{"formula": "alpha-SnS", "sg": "Pnma", "xc": "MACE-MPA-0 (a learned potential that was trained on PBE), at its own relaxed structure and not DFT's", "volume [Å³/atom]": 26, "lab value": "volume = 24.54 Å³/atom (diffraction)"}
{"formula": "pretulite (ScPO4)", "xc": "RPBE", "volume [Å³/atom]": 11, "lab value": "volume = 10.43 Å³/atom (diffraction)"}
{"formula": "IrGe", "sg": "Pnma, #62", "xc": "HSE06+D3", "volume [Å³/atom]": 15, "lab value": "volume = 15.37 Å³/atom (diffraction)"}
{"formula": "1T-PtS2", "xc": "SCAN", "volume [Å³/atom]": 20, "lab value": "volume = 18.26 Å³/atom (diffraction)"}
{"formula": "Li2Mo2O11Se2", "sg": "Pmn2_1, #31", "xc": "PBE+D3", "volume [Å³/atom]": 13}
{"formula": "RhGe", "sg": "Pnma, #62", "xc": "PET-OMat (a learned potential that was trained on PBE), at its own relaxed structure and not DFT's", "volume [Å³/atom]": 16, "lab value": "volume = 15.01 Å³/atom (diffraction)"}
{"formula": "orthorhombic BeSiN2", "sg": "Pna2_1, #33", "xc": "PBE+D3", "volume [Å³/atom]": 8, "lab value": "volume = 8.36 Å³/atom (diffraction)"}
{"formula": "orthorhombic LaGaO3", "sg": "Pnma", "xc": "HSEsol", "volume [Å³/atom]": 11, "lab value": "volume = 11.74 Å³/atom (diffraction)"}
{"formula": "Li2WO3(TeO3)", "sg": "P21/c", "xc": "DFT-LDA", "volume [Å³/atom]": 11, "lab value": "volume = 12.21 Å³/atom (293 K, diffraction)"}
{"formula": "YLiF4", "sg": "I4_1/a, #88", "xc": "revPBE", "volume [Å³/atom]": 13, "lab value": "volume = 11.93 Å³/atom (diffraction)"}
{"formula": "hexagonal LaBr3", "xc": "vdW-DF-cx", "volume [Å³/atom]": 30, "lab value": "volume = 30.98 Å³/atom (diffraction)"}
{"formula": "W2Na2O7", "sg": "Cmce, #64", "xc": "HSE06+D3", "remark": "D3 may have made this false", "volume [Å³/atom]": 14, "lab value": "volume = 14.36 Å³/atom (diffraction)"}
{"formula": "B1 CsH", "xc": "HSE", "volume [Å³/atom]": 33, "lab value": "volume = 32.40 Å³/atom (diffraction)"}
{"formula": "CeB4", "sg": "P4/mbm", "xc": "vdW-DF3-opt2", "volume [Å³/atom]": 10, "lab value": "volume = 10.62 Å³/atom (diffraction)"}
{"formula": "rhombohedral TaAgO3", "sg": "R3c, #161", "xc": "r2SCAN+D3", "volume [Å³/atom]": 12, "lab value": "volume = 12.10 Å³/atom (diffraction)"}
{"formula": "CdBiO2Cl", "sg": "P2_1/m, #11", "xc": "AM05", "volume [Å³/atom]": 20, "lab value": "volume = 18.65 Å³/atom (293 K, diffraction)"}
{"formula": "scheelite-type SrMoO4", "sg": "I41/a", "xc": "r²SCAN", "volume [Å³/atom]": 15, "lab value": "volume = 14.71 Å³/atom (diffraction)"}
{"formula": "half-Heusler ZnLiP", "xc": "GGA-PBE", "volume [Å³/atom]": 16, "lab value": "volume = 16.08 Å³/atom (diffraction)"}
{"formula": "austenitic GaMnNi2", "xc": "vdW-DF-cx", "volume [Å³/atom]": 12}
{"formula": "CrBr3", "sg": "R-3", "xc": "r2SCAN+rVV10", "volume [Å³/atom]": 26, "lab value": "volume = 25.74 Å³/atom (diffraction)"}
{"formula": "cubic Gd2O3", "xc": "revPBE+D3", "volume [Å³/atom]": 16, "lab value": "volume = 15.70 Å³/atom (diffraction)"}
{"formula": "ZnNa2Ge2Se6", "sg": "I4/mcm, #140", "xc": "revPBE+D3", "volume [Å³/atom]": 24, "lab value": "volume = 25.62 Å³/atom (293 K, diffraction)"}
{"formula": "γ-CuI", "sg": "F-43m, #216", "xc": "PET-MAD (a learned potential that was trained on r2SCAN), at its own relaxed structure and not DFT's", "volume [Å³/atom]": 27, "lab value": "volume = 29.08 Å³/atom (diffraction)"}
{"formula": "cubic perovskite MnKF3", "sg": "Pm-3m, #221", "xc": "GGA-PBE", "volume [Å³/atom]": 15, "lab value": "volume = 14.68 Å³/atom (240 K, diffraction)"}